Computed values

* TaWS4, atomically thin sheet, uniaxially strained in-plane by +2.25%, normal to a shortest lattice vector: DFT (PBEsol) density of states within about 0.2 eV of the Fermi energy 0.401 states/eV per atom, elastic strain energy 5.570 meV per atom, uniaxial membrane stress (negative in compression) 2.764 N/m
* W (tungsten) (space group Im-3m, cubic): DFT (PBE) density of states within about 0.2 eV of the Fermi energy 0.459 states/eV per atom, Fermi velocity averaged over the Fermi surface 8.019 10⁵ m/s, polycrystalline shear modulus in the Voigt-Reuss-Hill approximation 148.5 GPa, Hill-averaged Young's modulus 383.1 GPa, stiffness matrix element C11 513.8 GPa, stiffness matrix element C12 198.7 GPa; vs expt.: shear modulus 161 GPa (approximate value), Young's modulus 411 GPa (isotropic), C11 522.39 GPa (cubic, single crystal, 297 K), C12 204.5 GPa (single crystal, 300 K, adiabatic)
* LuPtBi (space group F-43m, cubic), in the LaPtBi lattice: revPBE density of states within about 0.2 eV of the Fermi energy 0.145 states/eV per atom
* MnFeCo (space group I4mm, tetragonal), -3% strain along [110], no Poisson relaxation: DFT (PBEsol) (remark: doubtful) density of states within about 0.2 eV of the Fermi energy 1.344 states/eV per atom, Fermi velocity averaged over the Fermi surface 2.862 10⁵ m/s, degree of spin polarisation around EF -20.35 %, largest local spin magnetic moment μ_spin 1.321 μ_B, elastic strain energy 10.93 meV per atom, uniaxial stress (tension positive) -12.21 GPa
* rammelsbergite (nickel diarsenide) (space group Pnnm, orthorhombic), ε_biax = +0.8% in the (001) plane: DFT (r2SCAN) density of states within about 0.2 eV of the Fermi energy 0.365 states/eV per atom, elastic strain energy 1.264 meV per atom, avg. in-plane stress (+ = tension) 1.656 GPa
* TiOF (space group R-3m), -1% biaxial strain in the (0001) plane: DFT (PBEsol) density of states within about 0.2 eV of the Fermi energy 0.723 states/eV per atom, degree of spin polarisation around EF 96.42 %, largest local spin magnetic moment μ_spin 0.905 μ_B, elastic strain energy 1.535 meV per atom, avg. in-plane stress (+ = tension) -2.249 GPa
* PbAl2TiO6 (space group P-3m1, trigonal): DFT (PBEsol) density of states within about 0.2 eV of the Fermi energy 0.336 states/eV per atom, degree of spin polarisation around EF 47.13 %, largest local spin magnetic moment μ_spin 0.199 μ_B
* CuMg4As3 (space group P-6m2): rSCAN density of states within about 0.2 eV of the Fermi energy 0.099 states/eV per atom
* MgAl2CGe (space group P3m1, trigonal), +2.4% strain applied along the [0001] axis: DFT-LDA density of states within about 0.2 eV of the Fermi energy 0.208 states/eV per atom, elastic strain energy 2.854 meV per atom, uniaxial stress (tension positive) 1.868 GPa
* TiMoSi (space group P3m1, trigonal): DFT (PBE) density of states within about 0.2 eV of the Fermi energy 0.623 states/eV per atom, Fermi velocity averaged over the Fermi surface 3.126 10⁵ m/s
* ZrAg (space group R-3m, rhombohedral): rev-vdW-DF2 density of states within about 0.2 eV of the Fermi energy 1.038 states/eV per atom, Fermi velocity averaged over the Fermi surface 3.766 10⁵ m/s
* InMnO3 (space group P63/mmc, hexagonal): PW91 density of states within about 0.2 eV of the Fermi energy 0.134 states/eV per atom, degree of spin polarisation around EF 84.87 %, largest local spin magnetic moment μ_spin 3.688 μ_B; vs expt.: InMnO3 (P63cm): ordered moment 3.25 μB (for Mn, at 1.5 K, by neutron diffraction, on a powder)